ordered Cd$_{0.2}$Zn$_{0.8}$Se$_{0.8}$Te$_{0.2}$ [Imm2], at p = 1 GPa; HSE; longest distance from Se to its first shell of neighbours 2.628 Å; change in volume -1.691 %
AgCuAl$_2$ [R3m]; HISS (remark: doubtful); mean Fermi velocity 8.797 10⁵ m/s
chalcopyrite CdGeP2 [I-42d], -1.5% uniaxial strain along [001]; DD-RSH-CAM; calculated smallest direct gap 1.651 eV; vs experiment: unstrained CdGeP2 (chalcopyrite, I-42d): band gap = 1.8 eV (298 K)
In2Al5As7 [I-4m2]; rMS-RPBEl (remark: doubtful: it includes the strain energy of another functional's geometry); formation energy -0.43 eV/atom
YInTe$_2$ [Amm2]; GGA-PBEsol; bulk modulus 56 GPa
ordered Ba$_{0.25}$Sr$_{0.75}$NiSi [I4mm]; BEEF-vdW; density of states within about 0.4 eV of the Fermi level 0.714 states/eV per atom; energy of mixing from BaNiSi and SrNiSi in the P4/nmm structure 0.031 meV/atom
ordered Mg$_{0.5}$Cd$_{0.5}$SiSb$_{1.5}$P$_{0.5}$ [P1]; GGA-PBEsol; longitudinal speed of sound in a polycrystal 4.370 km/s; transverse speed of sound in a polycrystal 2.302 km/s; elastic Debye temperature 254.8 K
AuSn [Fm$\bar{3}$m]; r²SCAN; volume 23.0 Å³/atom; vs experiment: AuSn (P63/mmc): volume = 22.35 Å³/atom (diffraction)